Calculated properties

DFT (LDA) gives δ-GaSe in P63mc a theoretical E_g (direct) of 0.803 eV. Experiment gives GaSe (P63mc) a band gap of 3.5 eV (film, 1 layer, 77 K, scanning tunnelling spectroscopy). DFT-HSE06 gives NaMgSbCl6 in P312 a cell volume per atom of 26.5 A^3/atom. DFT-HSE06 gives Pb4SnSTe4 in I4/mmm (-1.6% [001] uniaxial strain) a cell volume per atom of 32.3 A^3/atom. DFT-PBEsol gives Ti6RuPd in Pm-3 (remark: doubtful: the cell is unstable against strain in DFT) a stiffness matrix element C11 of 190.4 GPa, a stiffness matrix element C12 of 141.8 GPa and a stiffness matrix element C44 of -250.8 GPa. DFT-r2SCAN gives stannite Cu2CdGeSe4 in I-42m (-1.2% uniaxial strain along [110]) an elastic strain energy of 0.811 meV atom⁻¹ and a uniaxial tensile stress (negative in compression) of -0.879 GPa. DFT-PBEsol gives InAg2SnBi in C2/m a frequency of the lowest Γ-point optical mode (negative values denote imaginary frequencies) of 23.74 1/cm. PET-OMAD-S (machine-learned potential) predicts that Cd2Al2S2Se3 in P-3m1 (remark: doubtful: it includes the strain energy of another functional's geometry) has a ΔE_f of -0.72 eV atom⁻¹. HSE06+D3 gives C14Cl8S2 in P2_1/c a theoretical E_g (direct) of 3.100 eV.